PBE+D3(BJ) predicts that Na (Im-3m) has a volume of 34 Å³/atom. Measurements on Na (Im-3m) find a volume of 39.49 Å³/atom (293 K, diffraction).